DFT results

formula & space group & method & volume [Å³/atom] & measured \\
\hline
PbCO3 & R3m & r²SCAN & 13.2 & PbCO3 (Pnma): volume 13.50 Å³/atom (diffraction) \\
Sc4N3S & P63/mmc & r²SCAN & 12.8 & - \\
CuLi$_{2}$SiP & #38 & r²SCAN & 15.8 & - \\
1T-IrTe$_{2}$ & - & r²SCAN+rVV10 & 24.4 & IrTe2 (C2): volume 23.77 Å³/atom (100 K, diffraction) \\
LiSbO$_{2}$ & #15 & r²SCAN & 14.0 & - \\
PdNa$_{2}$Cl$_{4}$ & #123 & r²SCAN & 24.0 & PdNa2Cl4 (P4/ncc): volume 24.56 Å³/atom (diffraction) \\
Pb2IF3 & P4/nmm & r²SCAN+rVV10 & 21.7 & - \\
CuBa$_{3}$Li$_{2}$As$_{3}$ & #187 & PBE & 26.6 & - \\
RbNH2SO3 & Cm & r²SCAN & 14.8 & RbNH2SO3 (Pbca): volume 13.11 Å³/atom (298 K, diffraction) \\
Li$_{2}$HCl & #166 & r²SCAN & 13.2 & - \\
AgNa$_{2}$AsI$_{6}$ & #148 & r²SCAN & 35.0 & - \\
V$_{2}$La$_{3}$N$_{6}$ & #139 & r²SCAN & 13.8 & volume 14.01 Å³/atom (diffraction) \\
BaSrO2 & Pmmn & r²SCAN & 19.2 & - \\
IrSn$_{3}$PO$_{4}$ & #146 & r²SCAN+rVV10 & 15.2 & - \\
HfTaCAs & P-6m2 & r²SCAN & 14.9 & - \\
Li2MgSi & P-6m2 & r²SCAN & 17.3 & - \\
PtRhZrLi & #216 & r²SCAN & 15.6 & - \\
elpasolite ScNaCs$_{2}$Br$_{6}$ & #225 & r²SCAN+rVV10 & 33.1 & - \\
Ti$_{2}$CF$_{2}$ & #166 & r²SCAN+rVV10 & 11.2 & - \\
Hf3Mo3AlAs2 & P-62m & r²SCAN & 17.0 & - \\
IrCrSe$_{4}$ & #10 & r²SCAN & 19.5 & - \\
Sn$_{3}$Ca & #221 & r²SCAN & 26.7 & volume 26.49 Å³/atom (diffraction) \\
PdK$_{5}$SbH$_{2}$ & #123 & r²SCAN & 30.6 & - \\
BaHf(BO3)2 & R-3 & r²SCAN+rVV10 & 12.8 & BaHf(BO3)2 (R3c): volume 13.00 Å³/atom (295 K, diffraction) \\
AgPtNb$_{6}$ & #200 & PBE & 17.7 & - \\
UBaO$_{2}$Br$_{6}$ & #2 & r²SCAN & 33.2 & - \\
Ga$_{2}$Ni$_{2}$Ge & #164 & r²SCAN & 13.7 & - \\
ZrOF$_{2}$·6H$_{2}$O & #10 & r²SCAN & 9.6 & - \\
KTeO$_{3}$ & #225 & r²SCAN & 13.6 & - \\
MoRu & P4/mmm & r²SCAN & 14.6 & - \\
LuTaCN & P4/nmm & LDA & 11.6 & - \\
ZnLi$_{3}$ & #164 & LDA & 15.7 & - \\